hybrid DFT (HSE06) gives Cs2LiAg3Cl4I2 in P1 a calculated bandgap of 3.85 eV.
DFT-PBEsol predicts that monoclinic C1 Si6 Sn1 in Cm has a volume per atom of 18.6 Å^3/atom.
rVV10 gives 1T-vanadium diselenide a volume per atom of 20.8 Å^3/atom.
In experiments on LaNbO4 (C2/c), the optical gap is 4.35 eV (from a fit that allows for excitons, at an unstated temperature, by diffuse reflectance, on a powder). DFT (LDA) predicts that monoclinic lanthanum niobate in C2/m has a calculated bandgap of 3.17 eV.
r2SCAN+D3(BJ) gives layered perovskite K2SrTa2O7 a calculated direct gap Eg,dir of 3.052 eV.
PBEsol+U gives rhombohedral Bi1 Ca1 O6 Sb1 Ti1 in R3 (remark: doubtful: the cell and its end members may not have kept one structure) an energy of mixing ΔE_mix (reference states: CaBi2TiO6 and CaSb2TiO6, both in space group R3) of 9.558 meV per atom.
Experimentally, unstrained NaLuS2 (R-3m) has a volume of 21.69 Å³/atom (300 K, diffraction). PET-MAD-S 1.6 (machine-learned potential) predicts that NaLuS2 in R-3m (-3% biaxial strain in the (0001) plane) has a volume per atom of 20.6 Å^3/atom.
r2SCAN+D3(BJ)-ATM gives rhombohedral As1 La1 S1 Sr1 in R3m (remark: doubtful) an average high-frequency dielectric constant of 7.623 and a directionally averaged long-wavelength refractive index of 2.761.
MACE-MPA-0 (machine-learned potential) gives monoclinic Br2 Ca1 Cl4 Sb1 Tl1 in C2 (under uniaxial strain of -1.5% in the [001] direction) an E_strained − E_unstrained of 0.261 meV per atom and a tension-positive uniaxial stress of -0.150 GPa.
HSE06+D3(BJ) gives rhombohedral I2 Lu2 Pb1 in R-3m (-2.25% equibiaxial strain in (0001), other strain components zero) an E_strained − E_unstrained of 9.905 meV per atom and an average in-plane stress (σxx + σyy)/2 (tensile > 0) of -2.164 GPa.
DFT-PBEsol predicts that hexagonal Au1 Ba2 P2 Pd1 in P-6m2 (under 2 GPa) (remark: without LO-TO splitting) has a top zone-centre optical mode of 278 1/cm.
DFT (r2SCAN) predicts that monoclinic Al3 Cu2 Ti1 in Pm has a formation enthalpy of -0.25 eV per atom.